{"compound": "LiYSe2", "space_group": "R-3m", "method": "HSEsol", "magnetic moment [μB per atom]": 0.00}
{"compound": "B₆CeCoFe", "space_group": "#44", "method": "DFT (r2SCAN)", "magnetic moment [μB per atom]": 0.27}
{"compound": "InPaF6", "space_group": "R-3m", "method": "DFT (r2SCAN)", "magnetic moment [μB per atom]": 0.00}
{"compound": "SbSmY", "space_group": "#139", "method": "DFT (r2SCAN)", "remark": "4f moments left out; the magnetic order is undecided", "magnetic moment [μB per atom]": 0.44}
{"compound": "silver chromium diselenide", "space_group": "#186", "method": "DFT (r2SCAN)", "magnetic moment [μB per atom]": 0.00, "experiment": "AgCrSe2 (hexagonal delafossite-type, polar R3m): saturation moment per atom 0.7 μB (single crystal, in a saturating field, pulsed-field magnetization)"}
{"compound": "rubidium selenide", "space_group": "#186", "method": "DFT-PBE", "magnetic moment [μB per atom]": 0.00}
{"compound": "LaNa₃Sb₂", "space_group": "#122", "method": "r²SCAN+rVV10", "magnetic moment [μB per atom]": 0.00}
{"compound": "AuCl₆CuK₂", "space_group": "#2", "method": "HSEsol", "magnetic moment [μB per atom]": 0.00}
{"compound": "CCa₆La₃", "space_group": "#166", "method": "DFT-PBE", "magnetic moment [μB per atom]": 0.00}
{"compound": "aluminum oxychloride", "space_group": "#137", "method": "DFT (r2SCAN)", "magnetic moment [μB per atom]": 0.00}
{"compound": "BaGe₅Ir₂", "space_group": "#99", "method": "DFT (r2SCAN)", "magnetic moment [μB per atom]": 0.00}
{"compound": "D019 Ir₃Mo", "method": "DFT-PBE", "magnetic moment [μB per atom]": 0.00}
{"compound": "KS₂Ti", "space_group": "#166", "method": "r²SCAN+rVV10", "remark": "the magnetic order is undecided", "magnetic moment [μB per atom]": 0.00}
{"compound": "Hg₁₅Mn₂S₃", "space_group": "#187", "method": "DFT-PBEsol", "remark": "the magnetic order is undecided", "magnetic moment [μB per atom]": 0.19}
{"compound": "Ag₂S₂SeSn", "space_group": "#9", "method": "DFT-PBE", "magnetic moment [μB per atom]": 0.00}
{"compound": "Al₃CrO₆", "space_group": "#146", "method": "DFT (r2SCAN)", "magnetic moment [μB per atom]": 0.00}
{"compound": "FeKO₈Sn₃", "space_group": "#8", "method": "r²SCAN+U", "magnetic moment [μB per atom]": 0.00}
{"compound": "Br₆CuRb₂Rh", "space_group": "#87", "method": "HSEsol", "magnetic moment [μB per atom]": 0.00}
{"compound": "MgPt₂Sc", "space_group": "#225", "method": "DFT (r2SCAN)", "magnetic moment [μB per atom]": 0.00}
{"compound": "AgCrF₆Na", "space_group": "#15", "method": "r²SCAN+U", "magnetic moment [μB per atom]": 0.22}
{"compound": "tantalum ditelluride", "space_group": "#166", "method": "r²SCAN+D3", "magnetic moment [μB per atom]": 0.00}
{"compound": "V2MoO6F4", "space_group": "Fmm2", "method": "r²SCAN+rVV10", "magnetic moment [μB per atom]": 0.00}
{"compound": "AlB2-type BaGa₂", "method": "DFT (r2SCAN)", "magnetic moment [μB per atom]": 0.00}
{"compound": "Cs2RbHgF5", "space_group": "Cmmm", "method": "DFT (r2SCAN)", "magnetic moment [μB per atom]": 0.00}